Simulation summary

DFT (r2SCAN) run on CaMg2 in Fd-3m, No. 227 finished: volume = 28.2 A^3/atom; vs experiment: CaMg2 (P63/mmc): volume 28.62 Å³/atom (diffraction)
hybrid DFT (HSE06) run on tetragonal yttrium oxyfluoride finished: calculated band gap = 6.64 eV; vs experiment: YOF (R-3m): band gap 7.2 eV (powder)